Simulation summary

strontium zinc oxysulfide [Pbca] was studied in r²SCAN, where its mean atoms-in-molecules (AIM) charge on Sr equals 1.57 e, its mean atoms-in-molecules (AIM) charge on Zn equals 1.10 e, its mean atoms-in-molecules (AIM) charge on O equals -1.37 e and its mean atoms-in-molecules (AIM) charge on S equals -1.30 e.
Within r2SCAN+rVV10, tetrapotassium cadmium hexachloride [R-3c] is found to have a volume of 27.8 Å³ per atom. Measurements on K4CdCl6 (R-3c) find a volume of 28.19 Å³/atom (diffraction).
YAl8 [I4/mmm] was studied in r²SCAN, where its V_zz(Y) equals -1.19 ×10²¹ V/m² and its EFG asymmetry parameter η at the Y site equals 0.00.
Within r²SCAN, V2Co3Pt [Cmmm] is found to have a resistivity × MFP, worst axis of 23.8 ×10⁻¹⁶ Ω m².